[r2SCAN] ZnCo2S4 (C2/m, monoclinic): relative mass taken up as O2 in the first step = 20.5 %
[r²SCAN+U] CoMn2O4 (I41/a, tetragonal): calculated minimum vertical gap between the valence and conduction bands = 0.99 eV
[PBE0] elpasolite Cs2NaLuCl6: atomic volume = 31 Å^3/atom
[r²SCAN+D3] rocksalt CuI: ρ_calc = 6.97 g/cm^3, signed distance to the hull of all other phases (positive above) = 208 meV atom⁻¹; vs observed: CuI (marshite, F-43m): density 5.6 g/cm³ (given as specific gravity)
[r2SCAN] Rb3CuC4 (P63/mmc, hexagonal): magnetic moment = 0.0 μ_B/atom
[r²SCAN+U] CsCoFeO4 (P63, hexagonal): atomic volume = 18 Å^3/atom
[r2SCAN] Cs2CuAuSe6 (C2, monoclinic): atomic volume = 31 Å^3/atom
[r2SCAN] TiFeH3 (P4mm, tetragonal): calculated VBM–CBM gap = 0.0 eV
[r2SCAN] Cr2SiB2 (Pmmn): highest magnetic moment on any atom = 1.15 μB, magnetization = 0.00 T, Fermi-level spin polarization magnitude = 0.0 %, E(lowest non-FM order) − E(FM) = -36 meV per magnetic atom
[r²SCAN+U (U by linear response)] CuFeO(OH)2F (Cc), element: Fe: Eg (r2SCAN+U, own U, V = 0) = 3.66 eV
[r²SCAN+rVV10] CsCuBrCl2 (I4/mcm): ρ_calc = 4.27 g/cm^3, signed distance to the hull of all other phases (positive above) = -1 meV atom⁻¹, cohesive energy = 3.16 eV atom⁻¹, DOS(EF) = 0.14 per eV per atom
[HSE06] BaSmMn2O5 (P4/nmm, tetragonal): heat of formation = -2.6 eV atom⁻¹
[r²SCANh] Pb2HfTiO6 (P4mm, tetragonal): calculated minimum vertical gap between the valence and conduction bands = 3.98 eV, ρ_calc = 9.07 g/cm^3, signed distance to the hull of all other phases (positive above) = 18 meV atom⁻¹
[PET-MAD, by heating in classical dynamics] Rb2LiAlF6 (Fm-3m, cubic), temperature: 1200: first structural phase transition temperature (change in average-structure symmetry, MD with a universal MLIP) = 112 K
[PBE] CdZrF6 (Fm-3m): calculated VBM–CBM gap = 6.0 eV
[PBE] Hf7O8N4 (P1, triclinic): atomic volume = 12 Å^3/atom
[PBE] ReMn2B6 (Cmcm): heat of formation = -0.4 eV atom⁻¹
[a fit to the RPA's screening (on r²SCAN's bands)] BiSiS3 (R-3, rhombohedral): range-separation parameter μ = 1.21 Å⁻¹
[PBE] ZrBr (R-3m, rhombohedral): atomic volume = 28 Å^3/atom; vs observed: volume 24.86 Å³/atom (diffraction)
[HSE06] rocksalt BaO (Fm-3m, cubic): calculated VBM–CBM gap = 3.3 eV; vs observed: band gap 3.9 eV
[r2SCAN] CaAu5 (F-43m, cubic): ρ_calc = 14.38 g/cm^3, cohesive energy = 3.64 eV atom⁻¹, DOS(EF) = 0.25 per eV per atom
[HSE06] LiCu2SbS4 (I-42m, tetragonal): calculated minimum vertical gap between the valence and conduction bands = 1.50 eV, ρ_calc = 3.91 g/cm^3, signed distance to the hull of all other phases (positive above) = -1 meV atom⁻¹
[r²SCAN+U] Li2CrTi3O8 (P21/c, monoclinic): magnetic moment = 0.1 μ_B/atom
[r2SCAN] HfCo3 (P-4m2, tetragonal): magnetic moment = 1.0 μ_B/atom; vs observed: HfCo3 (C15, Fd-3m): saturation moment per atom 0.09 μB